At the GGA-PBEsol level, In₃As₂Sb in Cm (ordered Cm structure with 50% unlike-atom pairs) shows an E_f of -0.13 eV atom⁻¹.
At the GGA-PBE level, CrTiHfN₃ in P3m1 (biaxial ε∥ = +1%, (0001) plane) shows a lattice parameter a of 3.124 angstrom, a unit-cell edge length c of 7.209 angstrom, a theoretical density of 8.733 g/cc, an average nearest-neighbor distance of 2.143 angstrom, a shortest Ti–neighbor distance in the first coordination shell of 2.147 angstrom and a maximum distance from Ti to its first-shell neighbors of 2.197 angstrom.
According to PET-OMat-S (machine-learned potential), ZrNbCN in P4/mmm has an E_f of -1.02 eV atom⁻¹.
According to GGA-PBEsol, lanthanum in I4/mmm has a computed band-gap energy of 0.00 eV. Measurements on La (fcc, Fm-3m) find a band gap of 0 eV (a metal, no gap).
According to CHGNet 0.3.0 (machine-learned potential), IrPt3Si4 in Pm has a V/N of 15.3 Å^3/atom.
According to r2SCAN+rVV10, SnPbO₂ in P4mm (biaxial ε∥ = -3%, (001) plane) has a computed Eg^dir of 2.096 eV.
According to optB86b-vdW, cubic perovskite yttrium orthoaluminate has a conduction-band effective mass of 0.46 m_e.
According to GGA-PBEsol, ordered Ge₀.₅Si₂.₅C in R3m (+2% equibiaxial strain in (0001), other strain components zero) has a density of electronic states g(E) within roughly 0.2 eV on either side of the Fermi level of 0.228 states/eV per atom and a half-trace of the in-plane stress tensor (compression negative) of 2.334 GPa.
According to GGA-PBEsol, ordered In₀.₅Ga₀.₅P₀.₅Sb₀.₅ in Ima2 (remark: doubtful: it includes the strain energy of another functional's geometry) has an E_f of -0.12 eV atom⁻¹.
According to DFT-LDA, ordered Ga₀.₅Al₀.₅P₀.₇₅As₀.₂₅ in Pm has a conduction-band effective mass of 0.37 m_e.
According to PET-OMat-S (machine-learned potential), MgY₂Te₄ in P-6m2 (remark: without LO-TO splitting) has a highest-frequency Γ mode without LO–TO splitting of 230 1/cm.
According to GGA-PBEsol, ordered Zr₀.₅Ti₀.₅N in R-3m (biaxial ε∥ = -1.6%, (0001) plane) has a lattice parameter a of 3.056 angstrom, a unit-cell edge length c of 15.37 angstrom, a theoretical density of 6.697 g/cc, an average nearest-neighbor distance of 2.152 angstrom, a shortest Zr–neighbor distance in the first coordination shell of 2.240 angstrom and a maximum distance from Zr to its first-shell neighbors of 2.240 angstrom.
At the GGA-PBEsol level, ordered Hf₀.₂Zr₀.₆Ti₀.₂N in Cm (+2.4% [001] uniaxial strain, lateral dimensions fixed) shows an average nearest-neighbor distance of 2.220 angstrom, a shortest N–neighbor distance in the first coordination shell of 2.178 angstrom and a maximum distance from N to its first-shell neighbors of 2.354 angstrom.
At the PET-OMat-S (machine-learned potential) level, Y2ScInN4 in P2/m (-0.8% biaxial strain in the (001) plane) shows a V/N of 13.3 Å^3/atom.
At the HSEsol level, Sc3AlN4 in I4/mmm shows a computed band-gap energy of 1.36 eV.
At the GGA-PBE level, LuScInN₃ in Imm2 shows a V/N of 12.8 Å^3/atom.
At the rev-vdW-DF2 level, boron arsenide in Fmm2 (remark: doubtful) shows a unit-cell edge length b of 7.572 angstrom.
According to GGA-PBEsol, barium manganite in R3m (+4.5% equibiaxial strain in (0001), other strain components zero) (remark: doubtful) has a conduction-band effective mass of 3.31 m_e.
At the PET-OMAD-S (machine-learned potential) level, HfTaTi₂Si₄ in Pmmm shows a frequency of the lowest Γ-point optical mode (negative values denote imaginary frequencies) of -46.78 1/cm.
At the PET-OMat-S (machine-learned potential) level, KZn₂Al₂ in I4/mmm (remark: doubtful: it relaxed to a cell whose proportions differ from the given one's by over 8%) shows a bulk elastic modulus of 35 GPa.
According to GGA-PBE, ordered Hf₀.₆Zr₀.₄N in C2/m (biaxial ε∥ = +1.5%, (001) plane) has a lattice parameter a of 10.86 angstrom, a unit-cell edge length b of 3.267 angstrom, a unit-cell edge length c of 7.859 angstrom, a theoretical density of 10.82 g/cc, an average nearest-neighbor distance of 2.259 angstrom and a shortest Hf–neighbor distance in the first coordination shell of 2.237 angstrom.
According to GGA-PBE, ordered Ge₀.₅Sn₀.₅O₂ in Cmmm (remark: doubtful) has a static dielectric constant κ of 14.6.
At the GGA-PBEsol level, ordered Sn₀.₅Si₀.₅S₂ in I-4 shows a computed Eg^dir of 2.198 eV.
At the DFT-LDA level, B2 AuZn in Pm-3m shows a density of electronic states g(E) within roughly 0.2 eV on either side of the Fermi level of 0.234 states/eV per atom, a mean Fermi velocity ⟨vF⟩ of 14.65 10⁵ m/s, a Voigt–Reuss–Hill shear modulus of 25.72 GPa, an aggregate Young's modulus Y (VRH) of 73.24 GPa, an elastic stiffness coefficient c11 of 167.8 GPa and an elastic stiffness coefficient c12 of 155.6 GPa. Experiment gives it a C11 of 141.8 GPa (single crystal, ultrasonic pulse echo) and a C12 of 133.9 GPa (single crystal, experiment).